Rb3Ag3P2 (R-3m)
functional: r2SCAN
volume: 28.7 Å³ per atom

BaLuInBr₆ (P-31c)
functional: PBE
volume: 39.8 Å³ per atom

Co₂Rh₂Pt (P4₁2₁2)
functional: r2SCAN
volume: 13.2 Å³ per atom

Rh₄Sn₃Sb₆Se₃ (R3)
functional: r²SCAN+rVV10
volume: 23.8 Å³ per atom

Pd3Sn7Sb2 (P3m1)
functional: PBE
volume: 25.2 Å³ per atom

NaV₂F₅ (Imm2)
functional: r²SCAN+U
volume: 16.1 Å³ per atom

NiOsSi (F-43m)
functional: r2SCAN
volume: 13.5 Å³ per atom

HfZr₂Ir₃Sb₃ (P3m1)
functional: r2SCAN
volume: 21.0 Å³ per atom

TiMoReB6 (R3m), no spin
functional: r2SCAN
volume: 8.8 Å³ per atom

Ba₃Au₄Se₄F₂ (I-42m)
functional: r²SCAN+rVV10
volume: 24.4 Å³ per atom

Ag₃O (P-31m)
functional: PBE
volume: 15.8 Å³ per atom
lab value: volume = 15.16 Å³/atom (diffraction)

NaPF6 (P63/m)
functional: r2SCAN
volume: 12.6 Å³ per atom
lab value: NaPF6 (Fm-3m): volume = 13.79 Å³/atom (diffraction)